Computed values

When K3B2Nb3O12 (P31m) is measured, the volume is 13.16 Å³/atom (diffraction). Calculations on K3B2Nb3O12 in P31m with PBEsol yield an average volume per atom of 13 Å3/atom.
With PET-OMat-S (machine-learned potential), we obtain for RuRhCo<sub>2</sub> in C2/m a G<sub>VRH</sub> of 122.2 GPa, an E<sub>VRH</sub> of 298.9 GPa, a Poisson's ratio from the Hill-averaged bulk and shear moduli of 0.224, a longitudinal wave velocity of the polycrystalline aggregate of 5.667 km/s, a transverse elastic wave velocity in the polycrystal of 3.382 km/s and a Debye temperature from elastic constants of 480.1 K.
With GFN1-xTB (tight binding), we obtain for Pb<sub>7</sub>SeTe<sub>6</sub> in C2/m a bulk elastic modulus of 95 GPa.
Calculations on InAlN<sub>2</sub> in P3m1 (under biaxial strain of -3% in the (0001) plane) with PBE yield a lattice strain Δd/d<sub>0</sub> of the (0001) planes of 1.846 %.
With PET-MAD-S 1.6+D3(BJ) (machine-learned potential), we obtain for WMoS3Se in Cm an average volume per atom of 19 Å3/atom.
With MACE-MPA-0+D3(BJ) (machine-learned potential), we obtain for wurtzite GaSb in P63mc an average volume per atom of 29 Å3/atom.
With PET-OMat-S (machine-learned potential), we obtain for Pt<sub>2</sub>Al<sub>3</sub> in P-3m1 (at a pressure of 8 GPa) an average volume per atom of 16 Å3/atom.
Calculations on CoPd in Cmmm (-1% uniaxial strain along [001]) with MACE-MPA-0 (machine-learned potential) yield an average volume per atom of 13 Å3/atom.
Calculations on SbBPAs in R3m with PBEsol yield a heat of formation of 0.0 eV per atom.
With LDA (VWN), we obtain for BiP (bismuth phosphide) in R3m (remark: doubtful: the gap is so narrow that the bands may be crossed or inverted) a calculated band gap E<sub>g</sub> of 0.0 eV.
With PBE+U, we obtain for TiSiO<sub>4</sub> (titanium orthosilicate) in Cmmm a directional harmonic mean hole mass ⟨1/m<sub>h</sub>*⟩⁻¹ of 1.843 m0.
Calculations on Ga<sub>2</sub>AlInAsBi<sub>3</sub> in Cm (uniaxial strain ε = +1% along [010]) with r2SCAN yield a calculated band gap E<sub>g</sub> of 0.0 eV.
With PBE, we obtain for PtCu in Amm2 an average volume per atom of 15 Å3/atom.
With MACE-MPA-0 (machine-learned potential), we obtain for AlCNi<sub>3</sub> in Pm-3m (remark: without LO-TO splitting) a highest-frequency Γ mode without LO–TO splitting of 534 1/cm.
Calculations on V<sub>2</sub>Mn<sub>3</sub>CoGa<sub>2</sub> in R3m with PBE (remark: doubtful) yield a DOS near E<sub>F</sub> (about ±0.2 eV) of 0.470 states/eV per atom, a near-E<sub>F</sub> spin polarization of -78.65 % and a largest local magnetic moment (spin contribution) of 1.234 Bohr magnetons.
With SevenNet-l3i5 (machine-learned potential), we obtain for AlScTa<sub>2</sub>O<sub>8</sub> in P2 (+3% [001] uniaxial strain, lateral dimensions fixed) an energy relative to the unstrained structure of 10.05 meV/atom and a uniaxial stress (+ tensile, − compressive) of 9.466 GPa.